We ran HSE06 on a sheet of CdCl2 (R-3m) (1 layer) and found that its calculated minimum vertical band gap is 5.156 eV. As measured, bulk CdCl2 (R-3m) has a band gap of 6.4 eV (single crystal, near-normal-incidence reflectance).

When a sheet of rhombohedral Sb2 Se1 Te2 (R-3m, No. 166) (2-layer stack) is calculated with LDA, the cleaving energy is 0.43 J m⁻².

When α-silver gallium oxide (R-3m, No. 166) is calculated with PBE, the calculated band gap E_g is 0.70 eV. Experiment gives it an optical gap of 2.38 eV (optical onset).

We ran PBE+D3(BJ) on monoclinic S3 Se1 W2 (P2/m, No. 10) and found that its harmonic mean of the directional hole effective masses is 0.689 m₀.